| Formula | Symmetry | System | Method | Remark | Result | experiment |
|---|---|---|---|---|---|---|
| Al<sub>3</sub>Ca<sub>2</sub>Ga<sub>5</sub> | P-4m2 | neutral vacancy on the Ca sublattice (V<sub>Ca</sub>), 30 atoms per supercell, pure elements as reference | DFT (PBEsol) | - | energy of formation 2.40 eV | - |
| Cu2CdSiS4 | I-42m | - | DFT-LDA | without LO-TO splitting | highest phonon wavenumber at q = 0 (without LO–TO splitting) 512 cm⁻¹ | - |
| Ga2TeSe | C2/m | sheet, 1 layer | rVV10 | - | calculated E<sub>g</sub> 1.22 eV | GaTe0.5Se0.5 (alloy, monoclinic, C2/m): band gap = 1.8 eV (nanostructure, photoluminescence) |
| Ag<sub>3</sub>AlCu<sub>12</sub> | Immm | - | r2SCAN meta-GGA | - | mean Ag–neighbor distance (12 nearest neighbors) 2.638 angstrom | - |
| In2Ga3Al3N8 | Cm | neutral N vacancy (site 4 of 8), 32-atom cell | r2SCAN meta-GGA | doubtful: the moment doesn't fit the electron count, so bands are partly filled on this k-mesh | net spin magnetic moment per cell 0.625 μB; largest on-site spin moment 0.041 μB | - |
| CrB-type manganese monoboride (001) | - | film thickness 13.2 Å | PET-OMat-S (machine-learned potential) | - | surface energy σ 3.13 J m⁻² | - |
| Ba<sub>3</sub>Ca | C2/m | Hf at the Ca position (Hf<sub>Ca</sub>), 1 of 8 replaced | DFT (PBEsol) | - | substitution energy E<sub>sub</sub> 2.44 eV | - |
| Ba<sub>2</sub>Pb (001) | Pnma | film thickness 21.2 Å | rev-vdW-DF2 | - | calculated E<sub>g</sub> 0.00 eV | - |
| MoTi (010) | Pmmn | film thickness 6.7 Å | HSE06 hybrid DFT | doubtful: it includes the strain energy of another functional's geometry | surface energy σ 2.61 J m⁻² | - |
| Au<sub>2</sub>BaInSn | - | (100)-oriented slab, film thickness ~9 Å | DFT-LDA | - | work function 3.71 eV | - |
| MnPd<sub>5</sub> | Amm2 | neutral Mn-on-Pd antisite defect (Mn<sub>Pd</sub>) (site 3 of 3), Pd-rich case, periodic cell with 36 atoms | DFT (PBEsol) | - | energy of formation 0.15 eV | - |
| SmTlSe2 | R-3m | - | PBEsol+SOC | - | net magnetization 1.26 μB per atom | - |